Computed values

DFT-PBEsol gives YZn4Al4P8 in P-3m1 a direction-averaged CLTE (PBEsol, full QHA, T = 300 K) of 6.1 ×10⁻⁶ K⁻¹ and a degree of compensation of positive thermal expansion by NTE modes at T = 300 K, calculated with PBEsol of 20 %. DFT-HSE06 gives triclinic Li₂Dy₃O(BO₃)₃ in #1 (remark: 4f levels left out) a calculated E_gap of 5.7 eV. r2SCAN+rVV10 predicts that demicheleite-(Cl) (BiSCl) in Pnma has a lowest optic-mode frequency ω_opt,min of 21 cm-1 and a max. Gamma-point phonon frequency (incl. LO/TO splitting) of 301 cm-1. DFT-r2SCAN predicts that V2GaC in P63/mmc has a net magnetization of 0.0 μ_B/atom. DFT-r2SCAN predicts that rhombohedral CaSnP₂Se₆ in #146 has a clamped-ion dielectric permittivity ε(∞) of 6.82, a frequency of the softest optical mode at the Brillouin-zone center of 33 cm-1 and a max. Gamma-point phonon frequency (incl. LO/TO splitting) of 478 cm-1. r2SCAN+rVV10 predicts that tetragonal CaPbTe₂ in #123 has an atomic volume of 33 Å³/atom. DFT-r2SCAN gives trigonal Li₂Lu₅H₂Te₆ in #164 an atomic volume of 23 Å³/atom. DFT-r2SCAN predicts that alpha-SrAl₂O₄ has a crystal density of 3.56 g cm⁻³, an energy relative to competing phases of -7 meV atom⁻¹ and a cohesive energy E_c of 6.23 eV/atom. DFT-r2SCAN predicts that orthorhombic SrSn₄ in #63 has a solar absorption efficiency of a flat surface of 24 %, a plasmonic quality factor −ε_1/ε_2 at 350 nm of 1.14, a reflectivity at 350 nm of 69 %, a visible light transmission (VLT) at 10 nm film thickness of 21 % and a difference in reflectivity between polarization directions at a wavelength of 350 nm of 12 points. r2SCAN+rVV10 predicts that RuOsGe3 in P-4c2 has a formation enthalpy of -0.2 eV/atom. r2SCAN+rVV10 gives monoclinic Au₂P₃ in #12 an atomic volume of 19 Å³/atom. Experiment gives Au2P3 (C2/m) a volume of 18.77 Å³/atom (diffraction). r2SCAN+rVV10 gives tetragonal AgAlTe₂ in #115 a maximum eigenvalue of the hole effective-mass tensor of 0.60 m_e, a splitting between the top two valence bands at the VBM of 0.00 eV, a smallest splitting between the lowest and next conduction bands near the conduction band minimum of 0.78 eV and a smallest energy separation to the next band among states near the valence band maximum of 0.00 eV. r2SCAN, from the Fermi surface gives orthorhombic Nb₆Cu₅Ga₂ in #19 a ⟨ħω_p⟩ of 1.36 eV. DFT-r2SCAN predicts that G-La₂Si₂O₇ has a crystal density of 4.69 g cm⁻³, an energy relative to competing phases of 5 meV atom⁻¹ and a cohesive energy E_c of 6.86 eV/atom. In experiments on it, the density is 4.85 g/cm³ (monoclinic). DFT-HSE06 gives tetragonal K₂MgH₂F₂ in #139 a calculated lowest direct bandgap of 6.10 eV. DFT-PBEsol gives tetragonal ordered CuTe₀.₅Se₀.₅ in #99 a formation enthalpy of -0.1 eV/atom. r2SCAN, from the optical spectrum predicts that Ca2ThS3 in P-3m1 has a Drude plasma energy ħω_p of 1.94 eV. DFT-r2SCAN gives orthorhombic Y₃Pt in #62 a net magnetization of 0.1 μ_B/atom. r2SCAN+rVV10 gives monoclinic NiPdAs₄ in #14 a crystal density of 7.62 g cm⁻³, an energy relative to competing phases of 17 meV atom⁻¹, a cohesive energy E_c of 3.91 eV/atom and a DOS at E_F of 0.20 per eV per atom. a calculation of effective masses (r2SCAN on HSE06+D3's structure, without spin-orbit coupling) predicts that tetragonal SrMgS₄ in #97 has a lowest hole effective mass in any crystal direction of 0.38 m_e, a maximum eigenvalue of the hole effective-mass tensor of 2.43 m_e, a splitting between the top two valence bands at the VBM of 1.35 eV, a smallest splitting between the lowest and next conduction bands near the conduction band minimum of 0.54 eV and a smallest energy separation to the next band among states near the valence band maximum of 1.12 eV. r2SCAN with independent particles and r2SCAN's gap predicts that monoclinic Ba₂AuO₃ in #12 has a high-frequency dielectric constant ε_∞ in the independent-particle approximation of 5.66 and a variation of the optical absorption onset with polarisation of 0.49 eV. r2SCAN+rVV10, from the optical spectrum predicts that orthorhombic Y₃Sn₅Bi₂ in #65 has a Drude plasma energy ħω_p of 4.30 eV. DFT-PBEsol gives orthorhombic Bi₂HgSe₂Cl₄ in #58 (remark: without LO-TO splitting) a highest Γ-point phonon frequency of 247 cm-1. DFT-r2SCAN gives Rb2NbVO6 in P21/m a crystal density of 3.82 g cm⁻³, an energy relative to competing phases of 54 meV atom⁻¹ and a cohesive energy E_c of 5.55 eV/atom. r2SCAN, averaged at 300 K predicts that rock-salt CrN in #225 has an average hole effective mass of 1.04 m_e. DFT-r2SCAN predicts that orthorhombic CaNi₂Si in #63 has a bandwidth of hyperbolic dispersion of 0.12 eV, a C* value in CIELAB colour space of 5, a CIELAB lightness of 78, a red–green coordinate a* of -2, a CIE b* of 5 and a smallest principal plasma frequency ħω_p of 1.57 eV. HSE06+D3 gives tetragonal ScMgAsSe in #123 an atomic volume of 20 Å³/atom. DFT-r2SCAN predicts that monoclinic ZrVO₃(PO₄) in #14 has a crystal density of 2.53 g cm⁻³, an energy relative to competing phases of 16 meV atom⁻¹ and a cohesive energy E_c of 6.23 eV/atom. r2SCAN+rVV10 predicts that monoclinic Rb₂BiCl₃F₂ in #6 has an atomic volume of 25 Å³/atom. DFT-r2SCAN gives cubic CaPb₃Te₄ in #221 an atomic volume of 34 Å³/atom. DFT-r2SCAN gives rhombohedral PdCu₄Al₂ in #166 a crystal density of 7.75 g cm⁻³, an energy relative to competing phases of 55 meV atom⁻¹, a cohesive energy E_c of 4.16 eV/atom and a DOS at E_F of 0.29 per eV per atom. DFT-r2SCAN gives tetragonal Ti₄NiH₅ in #119 a crystal density of 4.74 g cm⁻³, an energy relative to competing phases of 37 meV atom⁻¹, a cohesive energy E_c of 3.96 eV/atom and a DOS at E_F of 0.59 per eV per atom.